DFT results

compound	space group	system	functional	remark	magnetic moment [μB per atom]	experiment
MgNiFe4O8	R3m, rhombohedral	-	DFT-r2SCAN	-	1.57	MgNiFe4O8 (alloy, Fd-3m): saturation moment per atom 0.2132 μB (nanostructure, 5 K, SQUID saturation magnetization)
Li2IrWO6	R-3, rhombohedral	-	DFT (LDA)	-	0.08	-
KNiMo2O8	P-3m1, trigonal	-	DFT-r2SCAN	-	0.25	-
wüstite (iron monoxide)	-	+2.4% biaxial strain in (111), no Poisson relaxation	DFT-r2SCAN	-	2.00	-
Ti2TaCo6Al3	Pmm2, orthorhombic	-	DFT (LDA)	-	0.00	-
CuVS2	P-3m1, trigonal	-	AM05	not the ground state	0.00	-
Mn3Cr3O8	R-3m, rhombohedral	-	vdW-DF-cx	not the ground state	1.64	-
CsMoIn2F6	Fm-3m, cubic	-	mBJ	-	0.30	-
Ti2MnFe	P4/mmm, tetragonal	-	DFT-PBE	-	0.14	-
FeCoNi2B4	Pmm2, orthorhombic	sheared by +1.5% between the [100] and [010] axes	DFT-PBE	-	0.17	-
elemental iron	Im-3m, cubic	ε_biax = +0.8% in the (001) plane	DFT-r2SCAN	-	2.46	unstrained Fe (Im-3m): saturation moment per atom 2.22 μB (bulk)
FeTa2VO8	Imm2, orthorhombic	-	PBE+U	-	0.25	-
Fe2CuPt3Ni2	Pmmm, orthorhombic	-	TPSS	not the ground state	1.07	-
Pt3Fe	P4/mmm, tetragonal	ε_[100] = +0.8%, uniaxial	DFT (LDA)	-	0.00	unstrained Pt3Fe (disordered, Fm-3m): saturation moment per atom 1 μB (disordered by plastic deformation, 24.9 at.% Fe)
perovskite rubidium trifluoromanganate	Pm-3m, cubic	ε_biax = -3% in the (001) plane	BLYP+U	-	0.00	-
MnFePt2Ni4	Pmm2	-	DFT-PBE	-	1.24	-